defect chalcopyrite ZnIn2Se4 was studied in r²SCAN, where its cell volume per atom equals 27.5 Å³/atom. When it is measured, the volume is 26.60 Å³/atom (diffraction). Within PBE, Al3SbAs2 (space group No. 156) is found to have a ΔH_f of -0.34 eV per atom.